Simulation summary

When TiHf₂S₆ in P-3m1, No. 164 is calculated with DFT-HSE06, the calculated band gap is 1.01 eV.
Experiment gives Cd0.6Zn0.4O (alloy, Fm-3m) an optical gap of 3.0 eV (film, Transmission and reflection). We ran DFT-r2SCAN on Cd3Zn2O5 in R-3m (+1% uniaxial strain along [0001]) and found that its calculated band gap is 0.44 eV.
When AlInAsP in Pmm2, No. 25 is calculated with DFT-PBEsol, the calculated band gap is 1.03 eV.
Experiment gives WO3 (hexagonal, P6/mmm) a band gap of 2.74 eV (nanostructure, UV-vis diffuse reflectance). We ran GW (G₀W₀@PBE) on h-tungstic oxide in P6/mmm, No. 191 and found that its calculated band gap is 1.15 eV.
In experiments on unstrained LiF (Fm-3m), the band gap is 13.6 eV (direct, at zone centre). When wurtzite lithium fluoride in P6₃mc, No. 186 (+2% biaxial strain parallel to (11-20), zero out-of-plane strain) is calculated with GW (G₀W₀@PBE), the calculated band gap is 11.82 eV.
When Cu₅Pt in R-3m, No. 166 is calculated with DFT-PBE, the calculated band gap is 0.00 eV.
We ran DFT-PBE on GaPbLi₂ in P4/mmm, No. 123 (constrained to the Li₂PbSn lattice) and found that its calculated band gap is 0.00 eV.
We ran PBE0 on MgPb₂S₂Se in P-3m1, No. 164 (+3% biaxial strain parallel to (0001), zero out-of-plane strain) and found that its calculated band gap is 1.76 eV.
We ran PBE0 on ordered Ga₀.₅Al₀.₅Sb in P3m1, No. 156 and found that its calculated band gap is 1.26 eV.
When Ni₅Pd₂ in R-3m, No. 166 (in the ferromagnetic phase) is calculated with DFT-r2SCAN, the calculated band gap is 0.00 eV.
When Pb2HfZrO6 in P4/mmm (at 4 GPa) is calculated with HSE06@PBE, the calculated band gap is 3.51 eV.
When Ag₅In₃O₄ in Cm, No. 8 is calculated with HSE06+D3(BJ)-ATM, the calculated band gap is 0.16 eV.
Measurements on LaScO3 (Pnma) find a band gap of 6.0 eV (onset of optical conductivity). When lanthanum scandium oxide in P3m1, No. 156 is calculated with GW (G₀W₀@PBEsol), the calculated band gap is 5.42 eV.
When ThPd4Al8 in I4/mmm (on the lattice of ThCu4Al8) is calculated with AM05, the calculated band gap is 0.00 eV.
When alpha-cesium lead tribromide is calculated with HSE06@PBE, the calculated band gap is 1.99 eV.
Experiment gives In0.25Ga0.75N (alloy, wurtzite, P63mc) a band gap of 2.71 eV (film, spectroscopic ellipsometry). When InGa3N4 in Cm (-0.5% biaxial strain in the (100) plane) is calculated with DFT (LDA), the calculated band gap is 0.83 eV.